Calculated properties

At the GGA-PBEsol level, Li₂BaSiSSe₃ (space group Cm) shows a bulk modulus of 39 GPa.
According to r²SCAN, ZrInSeS (space group R3m) has a lattice constant a of 3.658 Å, a lattice constant c of 25.52 Å, a density of 5.342 g/cm³, a mean distance to the nearest neighbour of 2.793 Å and a shortest distance between two atoms of 2.588 Å.
According to MACE-MPA-0 (machine-learned potential), a chromium-for-manganese substitution in MnIr₂Co (space group P4/mmm) (1 out of 8) has a substitution energy of 0.07 eV.
At the HSE level, the (110) surface of Pb2SeTe (space group Pmn21) (12.6 Å film) (remark: doubtful: the cells may differ in a second way, such as a distortion that only some of them made, so their differences needn't come from the stated change) shows a theoretical band gap of 1.03 eV. Experiment gives bulk PbSe0.5Te0.5 (alloy, Fm-3m) a band gap of 0.3 eV (300 K, optical gap).
At the r²SCAN level, GaSi3C3N (space group Pm) shows an elastic Debye temperature of 991.8 K.
According to HSE, Sc₃PdGa₂(101) (space group P4/mmm) (film thickness 9.4 Å) (remark: doubtful: it includes the strain energy of another functional's geometry) has a surface energy of 1.55 J/m2.
At the HSE level, a neutral missing phosphorus atom (site 1 of 4) in PbP₂O₆ (space group P2₁/c) (72 atoms/cell) shows a mean outward shift of the defect site's first shell of neighbours of -0.309 Å and a largest shift of a host atom of 1.552 Å.
At the SOGGA level, the (100) surface of EuSnF7 (space group P21) (11.8 Å film) (remark: doubtful: it includes the strain energy of another functional's geometry) shows a surface energy of 0.67 J/m2.
According to GGA-PBEsol, Cs₂NaLaBr₅Cl (space group I4mm) (remark: doubtful) has a hole mass (harmonic mean over directions) of 1.430 m_e.
At the HSEsol+SOC level, BaInP(100) (space group P4/nmm) (film thickness 11.3 Å) shows a work function of 3.35 eV.
At the r2SCAN+D3(BJ) level, a 2D slab of 2H-MoSSe (space group P6₃mc) (3-layer) shows a theoretical band gap of 0.22 eV. Experiment gives MoSSe (P3m1) an optical gap of 1.68 eV (film, 1 layer, photoluminescence).
At the r²SCAN level, Ag₄Si₂SeSTe₄ (space group Cm) shows a hole mass (harmonic mean over directions) of 0.640 m_e and an energy of mixing from Ag2SiSeTe2 and Ag2SiSTe2 in the Cmc21 structure of 0.640 meV/atom.
According to MS0, Pb2Sb2O4ICl (space group Amm2) has a theoretical band gap of 2.14 eV.
According to r2SCAN+SOC, a molybdenum-for-scandium substitution in rocksalt scandium monoselenide (space group Fm3̄m) (1 out of 16) (remark: doubtful: it includes the strain energy of another functional's geometry) has a substitution energy of 3.74 eV.
According to r²SCAN, a neutral germanium-on-silicon antisite (site 3 of 6) in Si₆GeSn₅ (space group Cm) (relative to the pure elements, supercell of 36 atoms) has a formation energy of -0.18 eV.
At the r²SCAN level, the (001) surface plane of michenerite (PdBiTe) (film thickness 13.3 Å) shows a mean distance to the nearest neighbour of 2.733 Å, a distance between the film's outermost nuclei of 11.75 Å and a shortest distance between two atoms of 2.692 Å.
At the r²SCAN level, Tm₂Ni₂Al (space group Immm) (remark: doubtful) shows a volume of 18.2 Å³/atom.
At the LDA level, CeTeCl(001) (space group P4/nmm) (film thickness 8.1 Å) shows a work function of 4.86 eV.
According to PET-MAD-S 1.6 (machine-learned potential), RaFAt (space group P4/nmm) (remark: without LO-TO splitting) has a highest zone-center phonon frequency of 202 cm-1.
According to LDA, K₄In₄AsP₃ (space group P1) (remark: doubtful: it includes the strain energy of another functional's geometry) has a formation energy of -0.45 eV/atom.
According to HSE, a calcium-for-strontium substitution (4-fold site) in SrHfO₃ (strontium hafnium oxide) (space group Cmcm) (1 out of 8) has a substitution energy of 0.13 eV.
At the HSE level, a silicon-for-oxygen substitution (next to 1 Al and 2 W) in WAlO₄ (space group Cmmm) (with 12.5% silicon) (remark: doubtful: the average over energy may be far from the value at the Fermi level itself, and can even change the other way) shows a density of states within about 0.4 eV of the Fermi level of 0.062 states/eV per atom.
According to r2SCAN+rVV10, Ta2PdSe6 (space group C2/m) has a density of states within about 0.4 eV of the Fermi level of 0.156 states/eV per atom.
At the r²SCAN level, a neutral missing nickel atom (site 2 of 2) in MgNi₄O₈ (space group R3̄m) (26 atoms/cell) shows a mean outward shift of the defect site's first shell of neighbours of 0.057 Å and a largest shift of a host atom of 0.061 Å.
At the SCAN+rVV10 level, a sheet of TaSe2 shows a work function of 5.58 eV.
At the HISS level, Mg₃S₂Se(010) (space group Immm) (film thickness 7.9 Å) shows a theoretical band gap of 3.38 eV.
At the SevenNet-0 (machine-learned potential) level, Mn substituting for Ti (next to 4 Bi and 8 Ti) in Ti7Bi (space group I4/mmm) (1 in 28) shows a substitution energy of 0.85 eV.
According to r²SCAN, V₇Sn(100) (space group I4/mmm) (film thickness 10.6 Å) has a work function of 4.57 eV.
According to HSEsol, a bismuth-for-strontium substitution in cubic perovskite strontium metasilicate (1 out of 8) (remark: doubtful) has a net spin moment of the cell of 0.000 μB and a largest spin moment on one atom of 0.000 μB.
According to r²SCAN, Sn₅S₆(010) (space group C2/m) (film thickness 5.6 Å) has a mean distance to the nearest neighbour of 2.618 Å, a distance between the film's outermost nuclei of 3.858 Å and a shortest distance between two atoms of 2.585 Å.
According to r²SCAN, Zr₂SbP(112̄0) (space group P6₃/mmc) (film thickness 5.7 Å) has a work function of 4.10 eV.
According to PET-MAD-S 1.6 (machine-learned potential), MgSc₅Pt₄ (space group P4/mmm) has an elastic constant C44 of 54.14 GPa, a Poisson's ratio (Hill average) of 0.334, a longitudinal speed of sound in a polycrystal of 3.855 km/s, a transverse speed of sound in a polycrystal of 1.923 km/s and an elastic Debye temperature of 242.3 K.